DFT results

formula	symmetry	observed	theory	bulk modulus [GPa]
AlBO$_{3}$	P2$_{1}$/c	AlBO3 (R-3c): bulk modulus 207.2 GPa (synchrotron powder XRD in a diamond anvil cell at room temperature)	r2SCAN	247
Gd$_{2}$SiB	Amm2	-	r2SCAN	90
wurtzite MgTe	-	-	r2SCAN	37
LiGa$_{2}$SbTe$_{2}$	I$\bar{4}$m2	-	r2SCAN+rVV10	38
NiWO$_{4}$	P2/c	bulk modulus 137 GPa (monoclinic wolframite, powder, high-pressure synchrotron XRD)	r2SCAN+U	175
Ru$_{4}$AlSi$_{3}$	Im$\bar{3}$m	-	r2SCAN	272
AgZn$_{3}$	Pm$\bar{3}$m	-	r2SCAN	98
Cs$_{2}$BaW$_{2}$O$_{8}$	R$\bar{3}$m	-	r2SCAN	35
PrNiZnAl$_{3}$	P$\bar{6}$m2	-	r2SCAN	102
YCu$_{2}$O$_{4}$	C2/c	-	r2SCAN+U	173
AgPdAuO$_{4}$	Pmc2$_{1}$	-	r2SCAN	45
Zn$_{2}$SiS$_{2}$	Cm	-	r2SCAN	79